Computed values

BiRh3Zn2 in P-3m1; r²SCAN-L; formation energy per atom: -0.23 eV atom⁻¹
C4Hf2SiTi in P3m1, ordering with P3m1 symmetry, 40% of pairs unlike; HSE06 hybrid DFT; cell length a: 3.447 angstrom; lattice constant c: 10.58 angstrom; mass density: 7.337 g/cm^3; average nearest-neighbor distance ⟨d_NN⟩: 1.989 angstrom
BiIn in P4/nmm, +4.5% (100) biaxial strain; DFT (PBEsol); wavenumber of the lowest-lying optical phonon at the Brillouin zone centre (negative if imaginary): 37.11 cm⁻¹
β-Li3O4P, uniaxial strain ε = -3% along [100]; G0W0+BSE; lowest direct exciton binding energy: 1.318 eV; refractive index n at 589 nm with electron-hole interaction: 1.608 [experimental value: unstrained Li3O4P (lithiophosphate, Pmn21): refractive index = 1.55 (at 589 nm, least principal value)]
Pt3Sb4Sr2Zr in P-4m2, +2.4% (001) biaxial strain, out-of-plane dimension fixed; r2SCAN meta-GGA (remark: doubtful); strain energy E_s: 15.49 meV atom⁻¹
SrLa2TiO6 in R-3; HSE06 hybrid DFT; cell volume per atom: 14.7 A^3/atom
rock-salt NY, uniaxial strain ε = -1% along [001]; DFT-LDA; cell volume per atom: 13.9 A^3/atom [experimental value: unstrained NY (Fm-3m): volume = 14.65 Å³/atom (diffraction)]
Ta4V5 in I4/mmm, lattice parameters set to Ta4Nb5 values; LDA (VWN); DOS within ~0.2 eV of E_F: 1.914 states/eV per atom
Mo3Ru2Cu3 in R32; DFT-LDA; DOS within ~0.2 eV of E_F: 0.663 states/eV per atom
Cu5Ni2Rh in C2/m; WC; theoretical energy band gap: 0.00 eV
Cu2GeSTe3Zn in Cm, +1.2% (001) biaxial strain; HSE06 hybrid DFT (remark: doubtful); theoretical energy band gap: 0.48 eV
Ag2IrMo2Pt3 in Pmm2, lattice parameters set to Mo2IrCo2Pt3 values; r2SCAN meta-GGA; Debye temperature from elastic constants: 344.0 K